crystal, space group, system, experimental value, method, remark, result
stannite HgCu₂GeS₄, I4̄2m, "biaxial ε∥ = -1%, (110) plane", unstrained HgCu2GeS4 (I-42m): volume 19.84 Å³/atom (diffraction), r2SCAN+SOC, -, atomic volume 20 Å³/atom
K3MoO3F3, R3, -, -, DFT-LDA, -, heat of formation -2.7 eV/atom
orthorhombic ordered Mg₀.₂₅Cd₀.₇₅Te, Pmm2, shear strain of +3.6% between the [001] and [010] directions, -, DFT (r2SCAN), without LO-TO splitting, highest-frequency Γ mode without LO–TO splitting 252 1/cm
Sc5C3N, P63mc, +1.5% shear strain between [0001] and [1-100], -, DFT (r2SCAN), -, computed VBM–CBM gap 0.2 eV
tetragonal Al₃AsSb₂, I4̄m2, +1.5% uniaxial strain parallel to [001], -, DFT (PBEsol), -, atomic volume 27 Å³/atom
tetragonal SnAuIrHf, I4̄m2, -, -, PET-OMAD-S (machine-learned potential), without LO-TO splitting, highest-frequency Γ mode without LO–TO splitting 153 1/cm
trigonal AlIn₂P₂As, P3m1, "biaxial ε∥ = -3%, (0001) plane", -, TM, -, E(ε) − E(0) 20.71 meV/atom; mean in-plane stress σ∥ (positive = tensile) -4.673 GPa
BaK2SnS2Se2, C2, -, -, DFT (PBEsol), -, softest optical mode frequency at q = 0 (negative if unstable) -34.59 1/cm
monoclinic HgZn₃S₃Se, Pm, -, -, hybrid DFT (HSE06), -, atomic volume 22 Å³/atom
tetragonal Ta₂SrBaO₆, P4/mmm, -, -, vdW-DF2, -, atomic volume 14 Å³/atom
cubic AgIrHfSc, F4̄3m, in the ScHfIrRh lattice, -, rSCAN, -, density of electronic states g(E) within roughly 0.2 eV on either side of the Fermi level 0.679 states/eV per atom; average electron speed at the Fermi level 4.178 10⁵ m/s
Rh2Cu3, R-3m, +0.5% biaxial strain in the (0001) plane, -, DFT (r2SCAN), -, (0001) out-of-plane strain -0.381 %
wurtzite InN, P63mc, -, "band gap 0.7 eV (300 K, direct)", B3PW91, -, computed VBM–CBM gap 0.9 eV
Tl3H2Cl, Immm, at 1.5 GPa, -, DFT-LDA, -, atomic volume 19 Å³/atom
tetragonal ordered Na₀.₅Li₁.₅Se, P4̄m2, -, -, PET-MAD-S 1.6+D3(BJ) (machine-learned potential), -, elastic tensor component C44 17.33 GPa; Voigt-Reuss-Hill Poisson ratio ν_VRH 0.252; vL (polycrystal) 4.596 km s⁻¹; polycrystalline shear wave velocity 2.648 km s⁻¹; Debye temperature derived from elastic moduli 325.7 K
orthorhombic ZnCa₂O₃, Pnma, -, -, MACE-MPA-0+D3(BJ) (machine-learned potential), without LO-TO splitting, highest-frequency Γ mode without LO–TO splitting 549 1/cm